DFT results

[PBEsol] Co4NiSi10 [I4/m, #87]: atomic volume = 12.5 Å3/atom
[GW (G0W0@PBE)] ordered Ti0.5Zr0.5O2 [I-4m2, #119], cell parameters taken from HfZrO4: calculated E_g = 3.50 eV; vs measured: unstrained Ti0.5Zr0.5O2 (alloy, Pbcn): band gap 3.65 eV (diffuse reflectance at room temperature)
[LDA] ordered In0.5Al0.5N [P3m1, #156]: atomic volume = 12.6 Å3/atom
[PBEsol] zinc-blende NbN: atomic volume = 13.1 Å3/atom; vs measured: NbN (Fm-3m): volume 10.47 Å³/atom (diffraction)